1. trigonal CsPuVI₆ [P312]: r2SCAN+U+rVV10 shifted to the HSE06 gap RI at 589 nm (polarization ⊥ c) 1.93, index of refraction for c-polarized light (589 nm) 1.87
2. Sr5NpN5 [C2]: r2SCAN shifted to the HSE06 gap refractive index for 589 nm light polarised at an angle of 3° to the b-axis 2.32, refractive index n for 589 nm light polarised at 11° to the c axis 3.01, refractive index at 589 nm for light polarized at 30° to a 3.23
3. triclinic PbC₁₂N₄H₁₀Br₂ [P1̄]: r2SCAN+rVV10 shifted to the HSE06 gap refractive index at 589 nm for light polarized at 37° to a 1.73, refractive index for 589 nm light polarised at an angle of 34° to the b-axis 1.99, refractive index n for 589 nm light polarised at 38° to the c axis 2.36
4. Sr2Te2S5 [P-1]: r2SCAN+rVV10 shifted to the HSE06 gap refractive index n for 589 nm light polarised at 40° to the c axis 3.34, refractive index for 589 nm light polarised at an angle of 43° to the b-axis 2.59, refractive index at 589 nm for light polarized at 38° to a 3.11
5. monoclinic KSr₂PuBr₈ [P2/m]: r2SCAN+rVV10 shifted to the HSE06 gap refractive index n for 589 nm light polarised at 16° to the c axis 1.68, refractive index at 589 nm for light polarized at 16° to a 1.69, RI at 589 nm (along b) 1.71
6. RbKH2Cl4 [I422]: r2SCAN shifted to the HSE06 gap RI at 589 nm (polarization ⊥ c) 1.66, index of refraction for c-polarized light (589 nm) 1.55
7. triclinic BaBi₆O₄(AsO₄)₄ [P1̄]: r2SCAN shifted to the HSE06 gap + spin-orbit coupling refractive index for 589 nm light polarised at an angle of 23° to the b-axis 2.14, refractive index n for 589 nm light polarised at 56° to the c axis 2.17, refractive index at 589 nm for light polarized at 42° to a 2.20
8. monoclinic Na₂Pd(NO₃)₄ [P2₁/c]: r2SCAN shifted to the HSE06 gap refractive index at 589 nm for light polarized at 15° to a 1.65, refractive index n for 589 nm light polarised at 12° to the c axis 1.73, RI at 589 nm (along b) 1.74
9. Rb2KTlF4 [P2/m]: r2SCAN shifted to the HSE06 gap refractive index (589 nm, nearly ⊥ ab plane) 1.60, refractive index at 589 nm for light polarized at 6° to a 1.61, RI at 589 nm (along b) 1.62
10. tetragonal RbKSnCl₄ [I4mm]: r2SCAN+rVV10 shifted to the HSE06 gap RI at 589 nm (polarization ⊥ c) 2.72, index of refraction for c-polarized light (589 nm) 1.84
11. Rb2Tb2NpS6 [C2/m]: r2SCAN+rVV10 shifted to the HSE06 gap refractive index n for 589 nm light polarised normal to (001) 2.04, refractive index at 589 nm for light polarized at 4° to a 2.22, refractive index for 589 nm light polarised at an angle of 4° to the b-axis 2.23
12. monoclinic Na₃TlPa₂Te₆ [C2/m]: r2SCAN+rVV10 shifted to the HSE06 gap refractive index n for 589 nm light polarised at 35° to the c axis 2.74, refractive index for 589 nm light polarised at an angle of 7° to the b-axis 3.04, refractive index at 589 nm for light polarized at 46° to a 3.19
13. Tb2OS2 [P21/c]: r2SCAN shifted to the HSE06 gap refractive index at 589 nm for light polarized at 45° to a 2.42, refractive index n for 589 nm light polarised at 35° to the c axis 2.50, RI at 589 nm (along b) 2.50
14. Ba4Bi2S [C2/m]: r2SCAN shifted to the HSE06 gap + spin-orbit coupling refractive index n for 589 nm light polarised at 44° to the c axis 3.16, RI at 589 nm (along b) 3.28, refractive index at 589 nm for light polarized at 19° to a 3.50
15. KAl(SO4)2 [C2/m]: r2SCAN shifted to the HSE06 gap refractive index along the a axis at 589 nm 1.55, RI at 589 nm (along b) 1.55, refractive index n for 589 nm light polarised normal to (001) 1.57 [measured: KAl(SO4)2 (P321): refractive index 1.546 (at 589 nm, in the basal plane)]
16. triclinic CrSbO₂F₆ [P1̄]: r2SCAN+U+rVV10 shifted to the HSE06 gap refractive index n for 589 nm light polarised at 33° to the c axis 1.76, refractive index for 589 nm light polarised at an angle of 47° to the b-axis 1.82, refractive index for 589 nm light polarised at an angle of 45° to the b-axis 1.89
17. monoclinic C₂₁H₁₆O₃ [P2₁]: r2SCAN+rVV10 shifted to the HSE06 gap refractive index at 589 nm for light polarized at 18° to a 1.91, RI at 589 nm (along b) 1.93, refractive index n for 589 nm light polarised at 22° to the c axis 1.98
18. monoclinic CsCaMnCl₅ [C2/c]: r2SCAN+U+rVV10 shifted to the HSE06 gap refractive index at 589 nm for light polarized at 3° to a 1.64, RI at 589 nm (along b) 1.66, refractive index (589 nm, nearly ⊥ ab plane) 1.66
19. monoclinic GeN₂Br₂ [C2/m]: r2SCAN+rVV10 shifted to the HSE06 gap refractive index (589 nm, nearly ⊥ ab plane) 2.14, RI at 589 nm (along b) 2.25, refractive index at 589 nm for light polarized at 9° to a 2.28
20. HfGeCl6 [P-31c]: r2SCAN+rVV10 shifted to the HSE06 gap RI at 589 nm (polarization ⊥ c) 2.14, index of refraction for c-polarized light (589 nm) 1.98
21. orthorhombic ZrCl₄ [Pca2₁]: r2SCAN+rVV10 shifted to the HSE06 gap refractive index along the a axis at 589 nm 1.95, RI at 589 nm (along b) 1.94, index of refraction for c-polarized light (589 nm) 1.98
22. trigonal SrNdIO₆ [P3̄1c]: r2SCAN shifted to the HSE06 gap RI at 589 nm (polarization ⊥ c) 1.86, index of refraction for c-polarized light (589 nm) 1.76
23. orthorhombic LaScO₃ [Pnma]: r2SCAN shifted to the HSE06 gap refractive index along the a axis at 589 nm 2.08, RI at 589 nm (along b) 2.06, index of refraction for c-polarized light (589 nm) 2.10 [measured: LaScO3 (Pnma): refractive index 2.11 (film, ellipsometry at 400 nm)]
24. monoclinic CuZnP₄O₁₂ [C2/c]: r2SCAN shifted to the HSE06 gap index of refraction for 589 nm light polarized perpendicular to the bc-plane 1.58, RI at 589 nm (along b) 1.62, index of refraction for c-polarized light (589 nm) 1.65
25. orthorhombic NaAuThSe₃ [Cmcm]: r2SCAN+rVV10 shifted to the HSE06 gap refractive index along the a axis at 589 nm 3.14, RI at 589 nm (along b) 2.90, index of refraction for c-polarized light (589 nm) 2.99
26. monoclinic C₁₅H₁₁FO [Cc]: r2SCAN+rVV10 shifted to the HSE06 gap refractive index n for 589 nm light polarised at 9° to the c axis 1.66, RI at 589 nm (along b) 1.99, principal refractive index at 589 nm (axis close to the bc-plane normal) 2.34
27. Na3Y2PuO6 [C2/m]: r2SCAN shifted to the HSE06 gap refractive index (589 nm, nearly ⊥ ab plane) 1.79, refractive index for 589 nm light polarised at an angle of 31° to the b-axis 1.95, refractive index at 589 nm for light polarized at 31° to a 1.96
28. trigonal Ba₂LaFe₃O₉ [P3̄m1]: r2SCAN+U shifted to the HSE06 gap RI at 589 nm (polarization ⊥ c) 1.93, index of refraction for c-polarized light (589 nm) 2.18
29. tetragonal Mg₂ZrS₄ [P4₁22]: r2SCAN shifted to the HSE06 gap RI at 589 nm (polarization ⊥ c) 2.59, index of refraction for c-polarized light (589 nm) 2.60
30. Sc2TiSe4 [C2/m]: r2SCAN shifted to the HSE06 gap refractive index at 589 nm for light polarized at 3° to a 2.87, refractive index for 589 nm light polarised at an angle of 7° to the b-axis 2.60, refractive index (589 nm, nearly ⊥ ab plane) 2.95
31. orthorhombic Pr₂GaSbO₇ [Imma]: r2SCAN shifted to the HSE06 gap refractive index along the a axis at 589 nm 2.05, RI at 589 nm (along b) 2.02, index of refraction for c-polarized light (589 nm) 2.03
32. monoclinic C₃H₇NO₂S [P2₁/c]: r2SCAN+rVV10 shifted to the HSE06 gap refractive index at 589 nm for light polarized at 12° to a 1.63, RI at 589 nm (along b) 1.65, refractive index n for 589 nm light polarised at 29° to the c axis 1.70